| Formula | Symmetry | System | Functional | Remark | Result | expt. |
|---|---|---|---|---|---|---|
| BaO₆SrTi₂ | Fm-3m, #225 | - | DFT (PBE) | - | mean atomic volume 12.6 Å³ per atom | - |
| zinc-blende HgSe | F-43m, #216 | - | DFT (PBEsol) | - | mean atomic volume 29.0 Å³ per atom | volume = 28.15 Å³/atom (diffraction) |
| AlGa₃P₃Sb | Pmm2, #25 | - | r2SCAN+D3(BJ) | - | calculated E_gap 0.86 eV | - |
| α-quartz GeO₂ | P3₂21, #154 | (0001) facet, 7.6 Å film | DFT (r2SCAN) | - | IP 8.65 eV | - |
| zinc-blende AlN | - | - | DFT (PBE) | - | mean atomic volume 10.7 Å³ per atom | AlN (P63mc): volume = 10.43 Å³/atom (diffraction) |
| AuCuSn₂ | P3m1, #156 | substitutional zinc on the copper site (ZnCu) (site 3 of 3), 1 in 9 | MACE-MPA-0 (machine-learned potential) | - | substitution energy 0.03 eV | - |
| N₂NbTa | P-6, #174 | - | DFT (PBEsol) | - | cell parameter a 5.190 Å; unit cell dimension c 5.785 Å | - |
| tetragonal rutile O₂V | - | - | DFT (PBE) | doubtful: it includes the strain energy of another functional's geometry | ΔEf -2.34 eV per atom | formation enthalpy = -713 kJ/mol (tetragonal) |
| AlCoPtTi | Pmmm, #47 | substitutional nickel on the platinum site (NiPt), 25% Ni | WC | - | electronic density of states near the Fermi level (within about 0.4 eV) 0.862 states/eV per atom; degree of spin polarisation around EF 6.83 %; total spin moment per cell 2.967 Bohr magnetons; maximum local spin moment 0.652 Bohr magnetons | - |
| GeP3 | R-3m | - | DFT (PBEsol) | - | electronic density of states near the Fermi level (within about 0.4 eV) 0.214 states/eV per atom | - |
| NbRbSe₃ | Pm, #6 | neutral missing niobium atom (VNb), 30-atom cell | rSCAN | - | total spin moment per cell 0.928 Bohr magnetons; maximum local spin moment 0.138 Bohr magnetons | - |
| B2 TiZn | Pm-3m | neutral Zn vacancy, 32-atom cell, Zn-rich | DFT (PBE) | doubtful | defect formation energy 1.83 eV | - |
| wurtzite InN | P6₃mc, #186 | (11-20) facet, 8.8 Å film | DFT (PBEsol) | - | calculated E_gap 0.38 eV | bulk InN (P63mc): band gap = 0.72 eV |
| LaScTe | - | (100) surface slab, about 9 Å thick (on the ordered crystal's own axes), with Nb for the outermost Sc | DFT (r2SCAN) | - | electronic density of states near the Fermi level (within about 0.2 eV) 0.981 states/eV per atom | - |
| C₃Ge₃Si₅Sn | P1, #1 | - | DFT (r2SCAN) | - | electronic density of states near the Fermi level (within about 0.4 eV) 0.087 states/eV per atom | - |
| Hf₃Se₈Sn | P-3m1, #164 | - | DFT (LDA) | doubtful: it includes the strain energy of another functional's geometry | enthalpy of mixing ΔH_mix from the P-3m1 end members SnSe₂ and HfSe₂ 46.03 meV/atom | - |
| Sn₂V | Fddd, #70 | (010) facet, 9.5 Å film | DFT (r2SCAN) | - | electronic density of states near the Fermi level (within about 0.2 eV) 0.672 states/eV per atom | - |
| Al₂GaO₆Sc | R3, #146 | - | GW (G0W0@PBE) | - | calculated E_gap 6.87 eV | - |
| HfN₂Ti | P4/mmm, #123 | - | DFT (LDA) | doubtful | enthalpy of mixing ΔH_mix from the Fm-3m end members TiN and HfN 42.56 meV/atom | - |
| Si₂TiZr | - | (100) surface slab, about 7 Å thick (on the ordered crystal's own axes), with Hf for the outermost Ti | DFT (PBEsol) | - | work function 3.64 eV | - |
| CuNi3 | - | (111) film, about 8 Å thick, with Ag for the outermost Cu | DFT (r2SCAN) | - | work function 4.95 eV | - |
| Al₂NiTa | I-4m2, #119 | (100) facet, 5.6 Å film | revPBE | - | electronic density of states near the Fermi level (within about 0.2 eV) 0.697 states/eV per atom | - |
| GeS₄Sn | P3m1, #156 | - | PBE+D3(BJ) | - | cell parameter a 3.540 Å; unit cell dimension c 11.56 Å | - |
| fcc Ni | - | neutral monovacancy (VNi), 27-atom cell | DFT (PBE) | - | mean outward relaxation of the nearest neighbours around the defect -0.028 Å; maximum atomic displacement in the host lattice 0.028 Å | - |